HSE12s run on (110) tetragonal MnPdGa2 surface (P4/mmm), d_slab = 5.9 Å finished: net moment = 1.1 μB/atom
SCAN+rVV10 run on orthorhombic CaMg2MnSe4 (Fmmm), P on the Se site (PSe) (next to 1 Ca, 4 Mg and 1 Mn), 1 in every 16 substituted finished: calculated widest gap near the Fermi level = 1.088 eV, calculated gap between filled and empty levels = 0.276 eV
GW (G0W0 from r2SCAN) run on chalcopyrite AgInSe2 (I-42d), Na on the Ag site (NaAg), 1 in every 8 substituted finished: calculated widest gap near the Fermi level = 0.647 eV, calculated gap between filled and empty levels = 0.647 eV; vs expt.: undoped AgInSe2 (chalcopyrite, I-42d): band gap 1.23 eV (200 K, optical absorption)
mBEEF run on MgPt2Ga (P63/mmc), (10-10) surface, 11.0 Å film finished: calculated band gap = 0.0 eV
HISS run on rhombohedral CoCuO3 (R-3), Rh on the Co site (RhCo), 1 in every 8 substituted (remark: doubtful: the cells may be in different spin or electronic states, so their differences needn't come from the stated change) finished: net spin moment of the cell = 16 μB
DFT (PBEsol) run on triclinic Nb6CS7 (P1), dopant pair: middle (remark: doubtful) finished: interaction energy of the pair (negative for attraction) = 0.017 eV
PET-MAD-S 1.6 (machine-learned potential) run on rhombohedral ordered Mg0.4Cd0.6S0.2Se0.8 (R3m) finished: elastic constant C44 = 14.88 GPa, Poisson's ratio (Hill average) = 0.350, longitudinal speed of sound in a polycrystal = 4.017 km/s, transverse speed of sound in a polycrystal = 1.931 km/s, elastic Debye temperature = 215.3 K
hybrid DFT (HSE06) run on (010) orthorhombic Co4PdNi surface (Amm2), d_slab = 3.8 Å (remark: doubtful: the run may have ended in a false, metastable or unconverged electronic or spin state) finished: net moment = 1.6 μB/atom
DFT (PBEsol) run on CaBiO2I (Cmcm), (110) surface, 10.5 Å film finished: calculated smallest direct gap = 3.004 eV
DFT (PBEsol) run on tetragonal YZnSbO (P4/nmm), neutral Sb self-interstitial (Sb_i), 32-atom supercell, referenced to the pure elements finished: defect formation energy = 2.7 eV
r2SCAN+SOC run on tetragonal Ta2Pd3 (I4/mmm), vanadium on the Ta site, 1 in every 10 substituted (remark: doubtful: it includes the strain energy of another functional's geometry) finished: substitution energy = 0.2 eV
PET-MAD-S 1.6 (machine-learned potential) run on hexagonal Ca3AuIn3Si2 (P-62m) finished: volume = 23 Å³/atom